orthorhombic Os<sub>4</sub>Si<sub>3</sub>Ge<sub>3</sub> (No. 21); DFT-r2SCAN; volume 14.8 Å³/atom
tetragonal Al<sub>3</sub>Cr (No. 139); DFT-PBEsol (remark: not the ground state); volume 14.3 Å³/atom
tetragonal Sn<sub>7</sub>Fe<sub>5</sub> (No. 107); DFT-r2SCAN; volume 19.7 Å³/atom
tetragonal magnesium metagermanate (No. 99); r²SCAN+D3(BJ); volume 11.1 Å³/atom; vs experiment: MgGeO3 (C2/c): volume 10.88 Å³/atom (293 K, diffraction)
Hg2ZnSeTe2 (P3m1); DFT (LDA); volume 28.9 Å³/atom
In3AlP2Sb2 (P3m1); DFT-r2SCAN; volume 28.8 Å³/atom
tetragonal Ni<sub>2</sub>ScSi<sub>3</sub> (No. 139), under uniaxial strain of +2% in the [100] direction; DFT-PBEsol; volume 14.0 Å³/atom
Ba6CdBiSb (P-6); DFT-r2SCAN; volume 44.6 Å³/atom
C5H4N2O3Se2 (P-1); r²SCAN+D3(BJ); volume 11.7 Å³/atom
orthorhombic Al<sub>8</sub>P<sub>7</sub>As (No. 42); PET-OMAD-S+D3(BJ) (machine-learned potential); volume 20.2 Å³/atom
Y3Au2Ag3 (P-62m); SG4; volume 21.9 Å³/atom
In3Ga2P5 (R-3m); DFT-PBEsol; volume 18.8 Å³/atom
K2Se5 (C2/m); WC; volume 28.4 Å³/atom
monoclinic BiMn<sub>2</sub>Na<sub>3</sub>O<sub>6</sub> (No. 12), pressure: 5 GPa; CHGNet 0.3.0 (machine-learned potential); volume 12.0 Å³/atom
trigonal Al<sub>2</sub>Ti<sub>6</sub>O (No. 164); vdW-DF3-opt1; volume 14.8 Å³/atom
TaNb2VO10 (Cm); DFT-r2SCAN; volume 13.2 Å³/atom
triclinic In<sub>2</sub>AuCuPd<sub>6</sub> (No. 2), +0.8% (001) biaxial strain; PET-OMat-S (machine-learned potential); volume 16.4 Å³/atom
C2H6Hg (P21/c), at 2 GPa; HSE06+D3; volume 9.5 Å³/atom
tetragonal PdTa (No. 129), +3% (001) biaxial strain; DFT-PBEsol; volume 16.6 Å³/atom
orthorhombic GaIn<sub>3</sub>Te<sub>2</sub>S<sub>2</sub> (No. 22), pressure: 4.5 GPa; DFT-r2SCAN (remark: doubtful: the k-mesh, or the interpolation on it, may be too coarse); volume 25.0 Å³/atom
monoclinic La<sub>2</sub>Ba<sub>2</sub>O<sub>5</sub> (No. 14); SCAN; volume 18.0 Å³/atom
orthorhombic BST50 (No. 25); DFT-r2SCAN; volume 12.5 Å³/atom
monoclinic Cu<sub>4</sub>Mg<sub>2</sub>SiGeS<sub>6</sub>Se<sub>2</sub> (No. 8); DFT-PBEsol; volume 19.4 Å³/atom
monoclinic SnGe<sub>5</sub> (No. 11), +1% (001) biaxial strain; MACE-MPA-0 (machine-learned potential); volume 25.5 Å³/atom